Crystal  Space group  System  Theory  Result  experiment
RuNiGe  P63/mmc  -  PBEsol  E_form -0.12 eV/atom  -
NbSnS4  -  sheet  PBEsol  electronic DOS in a window of about ±0.2 eV centered on the Fermi energy 0.449 states/eV per atom  -
orthorhombic hafnium zirconate  Pmmn  at p = 4.5 GPa  PBE  m_e* 0.89 m₀  -
1T-titanium(IV) telluride  -  -  rVV10  cell volume per atom 28.0 Å³ per atom  volume 26.76 Å³/atom (diffraction)